First-principles data

DFT (PBE) predicts that the hafnium cobalt palladium silicide HfCo2PdSi4 in Pm (-1.5% biaxial strain in the (010) plane) has a volume of 13.9 Å³/atom. PBE+D3 predicts that Zn2SeTe in P3m1 (-1.5% biaxial strain in the (11-20) plane, other dimensions held) has a lowest optical phonon at the zone centre (negative if imaginary) of 43.86 cm⁻¹. DFT (PBEsol) gives the Mg-Cu compound MgCu2 in Fd-3m (at 10 GPa) a density of states within about 0.2 eV of the Fermi level of 0.407 states/eV per atom and a melting point of 1378 K. When MgCu2 (C15, Fd-3m) at ambient pressure is measured, the melting point is 820 °C. DFT (PBE) gives A15 Mo3Ge in Pm-3n a bulk modulus of 237 GPa. DFT (PBE) gives GeCo in Pm-3m (spins alternating (111) planes) (remark: doubtful) a density of states within about 0.4 eV of the Fermi level of 1.048 states/eV per atom. DFT (PBE) gives the cadmium cobalt oxide CdCoO2 in Pmc21 (spins alternating (100) planes) a density of states within about 0.4 eV of the Fermi level of 0.333 states/eV per atom and a largest spin moment on one atom of 2.422 μB. SevenNet-l3i5 (machine-learned potential) gives the Ag-Ni-In compound Ag3Ni2In in P-6m2 (-1% biaxial strain in the (0001) plane) a volume of 16.4 Å³/atom. HSE06@PBE gives the zinc tin oxide ZnSnO2 in Pmm2 a calculated band gap of 1.95 eV. DFT (PBE) predicts that LiNd2AgSb4 in P-4m2 has a net magnetic moment of 0.79 μB/atom. WC predicts that lanthanum scandate in P3m1 has a mean electron effective mass of 1.01 m_e. DFT (PBEsol) gives L10 MnGa (+1.5% biaxial strain in the (001) plane) (remark: doubtful) an energy relative to the unstrained cell of 3.786 meV/atom. DFT-LDA predicts that WMoSeSTe2 in P3m1 (+1.6% uniaxial strain along [11-20], other dimensions held) has a hole mass (harmonic mean over directions) of 1.044 m_e. DFT (PBEsol) gives β-PtAl a density of 12.87 g/cm³, a mean distance to the nearest neighbour of 2.650 Å, a lattice constant a of 3.060 Å and a mean distance from the Pt site to its 8 nearest neighbours of 2.650 Å. Experiment gives PtAl (P213) a density of 12.8 g/cm³ (X-ray). DFT (PBEsol) gives MgZn2O3 in Cc a density of 4.744 g/cm³, a mean distance to the nearest neighbour of 1.969 Å, a lattice constant a of 5.583 Å, a lattice constant b of 9.659 Å, a lattice constant c of 5.598 Å and a β of the conventional cell of 109.7 °. BLYP+SOC predicts that a freestanding sheet of SnSSe (remark: doubtful) has an ionization energy of 5.59 eV. DFT (PBE) predicts that Cd2Hg2ZnTe5 in R3m (-0.75% biaxial strain in the (0001) plane) has a strain normal to the (0001) plane of 0.542 %. PET-MAD-S 1.6 (machine-learned potential) predicts that the magnesium zinc telluride Mg3Zn5Te8 in Pmm2 (Pmm2 order with 58% unlike pairs) has a volume of 30.4 Å³/atom. PET-OMAD-S (machine-learned potential) gives wurtzite zinc oxide in P63mc a volume of 11.8 Å³/atom. As measured, it has a volume of 11.80 Å³/atom (diffraction). DFT (PBE) gives Ca2Si3C in R32 (+1.2% uniaxial strain along [1-100]) a mean transverse strain of -0.380 %. DFT (PBEsol) gives tetragonal CsAuCl3 perovskite (+0.8% uniaxial strain along [001]) a calculated band gap of 0.56 eV. DFT-LDA predicts that C40 CrSi2 in P6222 has a lowest optical phonon at the zone centre (negative if imaginary) of 209.9 cm⁻¹. RPBE predicts that rock-salt NbC in Fm-3m has a density of states within about 0.2 eV of the Fermi level of 0.377 states/eV per atom and a mean Fermi velocity of 7.938 10⁵ m/s. HSE06@PBE predicts that Ca6SnO8 in Fm-3m has a calculated band gap of 4.96 eV. HSE06@PBE predicts that tetragonal zirconium oxysulfide (+1% uniaxial strain along [110]) has a calculated band gap of 1.81 eV. MACE-MPA-0 (machine-learned potential) gives CsAlSTe in Pmm2 a volume of 36.7 Å³/atom. PBE+D3(BJ) predicts that GaAlB2N4 in P3m1 has a density of states within about 0.2 eV of the Fermi level of 0.351 states/eV per atom. PBE+D3(BJ) predicts that the titanium tin sulfide TiSn2S6 in P-3m1 (-1.2% biaxial strain in the (0001) plane) has a calculated band gap of 0.42 eV. PET-MAD-S 1.6 (machine-learned potential) gives the Li-Pd-Cd compound LiPd2Cd in Fm-3m a lowest optical phonon at the zone centre (negative if imaginary) of 129.9 cm⁻¹. vdW-DF-cx gives the copper manganese oxide CuMnO2 in P-1 (-1.2% biaxial strain in the (100) plane) a largest spin moment on one atom of 3.462 μB, an energy relative to the unstrained cell of 2.104 meV/atom and a mean in-plane stress, positive in tension of -2.549 GPa. As measured, unstrained CuMnO2 (triclinic low-temperature crednerite (C-1 setting), P-1) has an ordered moment of 3.03 μB (for Mn, 4 K, neutron powder diffraction). optB88-vdW gives Ge4SSeTe2 in Pm (-1.6% biaxial strain in the (001) plane) a calculated band gap of 0.26 eV. GW (G0W0 from PBE) gives cuprous oxide in Pn-3m (+1% uniaxial strain along [111]) a calculated band gap of 1.01 eV. In experiments on unstrained Cu2O (cuprite, Pn-3m), the band gap is 2.17 eV. DFT-LDA predicts that hafnium titanate in P4/mmm has a calculated band gap of 1.30 eV. Experiment gives HfTiO4 (orthorhombic, Pbcn) an optical gap of 3.42 eV (film, annealed, indirect allowed transition, XPS Hf:Ti 0.38:0.62, optical absorption).